compound, symmetry, system, method, remark, result, lab value
cubic Cu2S, No. 224, under biaxial strain of -3% in the (001) plane, PBEsol, -, V/N 19.4 Å3/atom, unstrained Cu2S (P43212): volume 15.02 Å³/atom (diffraction)
rhombohedral Fe2CoMn, No. 166, -, PBEsol, doubtful, net magnetic moment μ 0.77 μB/atom, -
trigonal In2AlAs2Sb, No. 156, -, PBE, without LO-TO splitting, highest-frequency Γ mode without LO–TO splitting 332 cm⁻¹, -
Ge3Si, R3m, +1.2% shear strain between [0001] and [11-20], PBEsol, without LO-TO splitting, highest-frequency Γ mode without LO–TO splitting 396 cm⁻¹, -
Ba2FeNbO6, P4/mmm, at 7.5 GPa, PBEsol, -, D(E) averaged from about 0.2 eV below to about 0.2 eV above EF 0.270 states/eV per atom; near-EF spin polarization -39.78 %; highest spin moment of any atom 2.502 μB, -
NbVO4, Cmmm, +1.5% biaxial strain in the (001) plane, PBEsol, not the ground state, unit-cell parameter a 6.649 Å; b 6.736 Å; lattice constant c 2.917 Å; volumetric mass density 5.284 g/cc; average nearest-neighbor distance 1.975 Å; minimum distance from O to its nearest neighbors 1.958 Å, -
cubic Co5O8, No. 216, -, r2SCAN, -, highest spin moment of any atom 2.679 μB, -
TaWTe3S, -, 2D sheet, HSE06, -, workfunction 5.22 eV, -
trigonal TiWC, No. 156, -, PET-OMat-S (machine-learned potential), -, V/N 12.7 Å3/atom, -
monoclinic NbPtSe4, No. 10, 2 GPa, GFN1-xTB (tight binding), -, V/N 17.6 Å3/atom, -
hexagonal TaNbP2, No. 187, -, PBE, -, C13 147.3 GPa; C33 408.4 GPa; C44 190.2 GPa, -
B2 BeNi, -, -, PBE, -, unit-cell parameter a 2.611 Å; volumetric mass density 6.317 g/cc; average nearest-neighbor distance 2.261 Å, "a = 2.63 Å (cP2), density 6.25 g/cm³ (B2)"